Simulation summary

In the lab, RbGe (P-43n) shows a volume of 35.92 Å³/atom (296 K, diffraction). We ran MACE-MPA-0 (machine-learned potential) on hexagonal RbGe in P-62m and found that its volume is 47.1 Å³/atom.
When tetragonal Al3CoIr2 in P4/mmm is calculated with DFT-PBEsol, the elastic constant C13 is 151.9 GPa, the elastic constant C33 is 384.0 GPa, the elastic constant C44 is 141.4 GPa, the largest spin moment on one atom is 0.345 μB, the Poisson's ratio (Hill average) is 0.260 and the longitudinal speed of sound in a polycrystal is 5.925 km/s.
When monoclinic GaAlIn4P2As4 in Cm ((001) in-plane biaxial strain of -1.5%) is calculated with hybrid DFT (HSE06), the lowest optical phonon at the zone centre (negative if imaginary) is 46.61 cm⁻¹.
We ran DFT (LDA) on RbAgSnCl6 in P312 and found that its shear modulus (Hill average) is 4.05 GPa, its Young's modulus (Hill average) is 11.26 GPa, its elastic constant C11 is 33.86 GPa, its elastic constant C12 is 25.86 GPa and its elastic constant C13 is 14.76 GPa.
When unstrained In (I4/mmm) is measured, the volume is 25.49 Å³/atom (diffraction). When In in I4/mmm (-1% uniaxial strain along [001]) is calculated with PBEsol+D3(BJ), the volume is 24.2 Å³/atom.
In experiments on unstrained CoTiGe (Fe2P type, hexagonal, P-62m), a = 6.222, c = 3.727 Å (X-ray diffraction). When hexagonal CoTiGe in P-62m ((0001) in-plane biaxial strain of +2.4%) is calculated with DFT-PBEsol, the lattice constant a is 6.232 Å, the lattice constant c is 3.610 Å, the density is 7.360 g/cm³, the mean distance to the nearest neighbour is 2.449 Å, the shortest distance from Ti to its first shell of neighbours is 2.593 Å and the longest distance from Ti to its first shell of neighbours is 3.223 Å.
We ran DD-r2SCANH on cubic HgMg3S4 in P-43m (-2.25% strain applied along the [001] axis) and found that its calculated band gap is 3.50 eV.
We ran DFT (r2SCAN) on monoclinic TiSiO4 in P2/c (remark: doubtful) and found that its hole mass (harmonic mean over directions) is 1.662 m_e.